{"formula": "B20-type MnGe", "xc": "HSE06", "density of states within about 0.2 eV of the Fermi level [states/eV per atom]": 0.372, "spin polarisation near the Fermi level [%]": -14.40, "largest spin moment on one atom [μB]": 4.106, "lab value": "ordered moment 1.81 μB (for Mn, in a model of a helix of constant moment, at 1.8 K, by neutron diffraction, on a powder)"}
{"formula": "scheelite-type BaWO4", "sg": "I41/a", "case": "at 4.5 GPa", "xc": "r2SCAN", "change in volume [%]": -6.027}
{"formula": "Ga7Sn3", "sg": "C2/m", "xc": "PBEsol", "mean distance from the Ga site to its 12 nearest neighbours [Å]": 3.097}
{"formula": "Ga2InGe", "sg": "R-3m", "xc": "BLYP", "density of states within about 0.2 eV of the Fermi level [states/eV per atom]": 0.428, "mean Fermi velocity [10⁵ m/s]": 10.76}
{"formula": "InGaBP3", "sg": "Cm", "xc": "AM05", "remark": "doubtful: it includes the strain energy of another functional's geometry", "formation energy [eV per atom]": -0.2}
{"formula": "CaIn3Zn", "sg": "I4mm", "xc": "LAK", "remark": "doubtful: it includes the strain energy of another functional's geometry", "formation energy [eV per atom]": -0.3}
{"formula": "AuCa4", "sg": "Pm-3m", "xc": "LDA", "density of states within about 0.2 eV of the Fermi level [states/eV per atom]": 1.025}
{"formula": "CdAs2", "sg": "P-3m1", "xc": "TASK", "density of states within about 0.2 eV of the Fermi level [states/eV per atom]": 0.314, "mean Fermi velocity [10⁵ m/s]": 8.949}
{"formula": "RbCuS", "sg": "Cmcm", "xc": "LDA+U", "mean electron effective mass [electron masses]": 0.51}
{"formula": "Rh4NiPtAl6", "sg": "I4/mmm", "xc": "LDA", "formation energy [eV per atom]": -1.0}
{"formula": "NbYN2", "sg": "P6_3/mmc", "case": "+1.5% biaxial strain in the (0001) plane", "xc": "PBEsol+DMFT", "calculated band gap [eV]": 0.2}
{"formula": "Na4Br3I", "sg": "Pm-3m", "xc": "PBEsol", "bulk modulus [GPa]": 20}
{"formula": "rhombohedral graphite (C)", "sg": "R-3m", "xc": "GFN1-xTB (tight binding)", "remark": "doubtful: the k-mesh, or the interpolation on it, may be too coarse; without LO-TO splitting", "highest zone-center phonon frequency [cm⁻¹]": 1503, "lab value": "C (diamond, Fd-3m): highest zone-centre phonon 1332 cm⁻¹ (single crystal, Raman)"}
{"formula": "Be2SeTe", "sg": "I-42d", "case": "+2.25% biaxial strain in the (100) plane, other dimensions held", "xc": "vdW-DF-cx", "energy relative to the unstrained cell [meV/atom]": 9.096, "mean in-plane stress, positive in tension [GPa]": 3.159}
{"formula": "Sn3HfO8", "sg": "Pmmm", "xc": "PET-OMAD-S (machine-learned potential)", "lowest optical phonon at the zone centre (negative if imaginary) [cm⁻¹]": 49.15}
{"formula": "Ga3B3As4Sb2", "sg": "P3m1", "xc": "TM", "formation energy [eV per atom]": 0.2}